Simulation summary

BaCaRe2H18 (P-3m1) by WC => calculated min. direct gap 3.445 eV
Sb2Se2Te (R-3m), +2% biaxial strain in the (0001) plane by DFT-HSE06 => calculated min. direct gap 0.368 eV
NaInTe<sub>2</sub> (No. 140) by DFT-HSE06 => calculated min. direct gap 1.542 eV
AlGaN2 (P4/mmm) by HSEsol => calculated min. direct gap 3.561 eV
CdSnO3 (R32), +2.25% uniaxial strain along [1-100] by DFT-PBEsol => calculated min. direct gap 0.548 eV [lab value: unstrained CdSnO3 (Pnma): band gap = 3.0 eV (powder)]
InGaP2 (P3m1), +1.5% shear strain between [11-20] and [1-100] by DFT-PBEsol => calculated min. direct gap 0.561 eV [lab value: unstrained Ga0.5In0.5P (alloy, F-43m): band gap = 1.92 eV (298 K, totally disordered alloy, near 1:1 Ga:In)]
InGa3Te4 (P3m1), +1% uniaxial strain along [1-100] by TASK => calculated min. direct gap 1.118 eV
LiSbO2 (P4mm), -0.8% uniaxial strain along [110] by HSE06@PBE (remark: doubtful: the step to a band edge, which was taken from another method's bands, may not hold here) => calculated min. direct gap 2.225 eV
ordered In<sub>0.5</sub>Sc<sub>0.5</sub>N (No. 156) by B3LYP => calculated min. direct gap 2.938 eV
Mg<sub>2</sub>ZrTiS<sub>6</sub> (No. 146), ε = -3% along [11-20], all other strain components zero by HSEsol => calculated min. direct gap 2.172 eV
Pb<sub>2</sub>TlTaO<sub>6</sub> (No. 225) by DFT-HSE06 => calculated min. direct gap 3.333 eV
MgPbO<sub>2</sub> (No. 99) by HSE06@PBE => calculated min. direct gap 2.962 eV
tetragonal perovskite lead titanium oxide, uniaxial strain ε = -1.6% along [110] by HSEsol => calculated min. direct gap 3.849 eV
MgTiO<sub>3</sub> (magnesium metatitanate) (No. 99) by GW (G0W0@PBE) => calculated min. direct gap 5.083 eV [lab value: MgTiO3 (R-3): band gap = 3.7 eV (298 K)]
InGaSSe, two-dimensional crystal by PBE0@PBE => calculated min. direct gap 3.275 eV
Sc2Au2O3Se3 (C2), -0.5% uniaxial strain along [100] by DFT-PBEsol (remark: doubtful: the gap is so narrow that the bands may be crossed or inverted) => calculated min. direct gap 0.474 eV